First-principles data

| Formula | Symmetry | System | Functional | Remark | Result | experimental value |
|---|---|---|---|---|---|---|
| LaYO3 | P3m1 | at 6 GPa | GW (G0W0@PBE) | - | computed minimum direct band gap 6.234 eV | - |
| CsCl-type CaPd | - | - | PET-OMAD-S (machine-learned potential) | - | arithmetic mean of the Voigt and Reuss shear moduli 18.71 GPa; E_VRH 50.82 GPa; second-order elastic constant C11 72.58 GPa; second-order elastic constant C12 53.20 GPa; second-order elastic constant C44 29.01 GPa; Poisson's ratio (Hill) 0.358 | - |
| NbCu | P63/mmc | - | DFT-PBEsol | - | density 8.116 g/cc; average nearest-neighbor distance 2.454 angstrom; unit-cell edge length a 3.982 angstrom; lattice constant c 4.662 angstrom; average Nb-site bond length (6 nearest neighbors) 2.578 angstrom | - |
| TaMo3 | P4/mmm | - | LAK | - | mean Fermi velocity ⟨v_F⟩ 7.167 10⁵ m/s | - |
| C | Fd-3m, No. 227 | - | GW (G0W0@PBE) | - | computed bandgap 5.50 eV | band gap 5.5 eV (diamond) |
| NiRhAl2 | P4/mmm, No. 123 | using the TiRhAl2 cell parameters | DFT-PBE | - | density of electronic states g(E) within roughly 0.2 eV on either side of the Fermi level 0.368 states/eV per atom; mean Fermi velocity ⟨v_F⟩ 7.238 10⁵ m/s; maximum site-projected spin moment 0.000 Bohr magnetons | - |
| HfTiCN | P4/mmm, No. 123 | - | DFT-PBEsol | - | ρ(300 K) 14.8 μΩ·cm | - |
| NaCl-type CsF | - | - | DFT-PBEsol | - | incompressibility 26 GPa | bulk modulus 25 GPa |
| Mg3PbS4 | Pm-3m | - | DFT-r2SCAN | - | density of electronic states g(E) within roughly 0.4 eV on either side of the Fermi level 0.019 states/eV per atom; mixing enthalpy with respect to Fm-3m PbS and Fm-3m MgS 175.7 meV per atom | - |
| VWCN | R3m, No. 160 | - | PET-MAD-S 1.6 (machine-learned potential) | without LO-TO splitting | top zone-centre optical mode 711 cm-1 | - |
| GaAl2PAs2 | P3m1, No. 156 | - | DFT-PBEsol | - | unit-cell edge length a 3.964 angstrom; lattice constant c 9.703 angstrom; density 3.830 g/cc; average nearest-neighbor distance 2.411 angstrom | - |
| NaAg2 | Fd-3m, No. 227 | - | SevenNet-0 (machine-learned potential) | without LO-TO splitting | top zone-centre optical mode 201 cm-1 | - |
| ordered Mg0.5Zn0.5Se | P3m1, No. 156 | ε_biax = -1% in the (0001) plane | PBEsol+D3 | - | hole effective mass (harmonic mean over directions) 0.368 m0; strain energy per atom 1.090 meV per atom; average in-plane normal stress (+ tensile, − compressive) -0.947 GPa | - |
| MoAu | Pm-3m, No. 221 | - | DFT-PBE | - | computed bandgap 0.00 eV | - |
| zinc-blende CdTe | F-43m | at 1 GPa | DFT-PBEsol | - | isotropic average of the lattice thermal conductivity tensor at 300 K 5.680 W/(m·K); average lattice thermal conductivity of the isotopically pure crystal at 300 K 5.819 W/(m·K) | CdTe (zincblende, F-43m) at ambient pressure: thermal conductivity 0.0628 W/(cm K), or 6.28 W/(m K) (approximate) |
| rock salt HfN | - | - | optB88-vdW | - | mean atomic volume 11.8 Å^3/atom | volume 11.53 Å³/atom (diffraction) |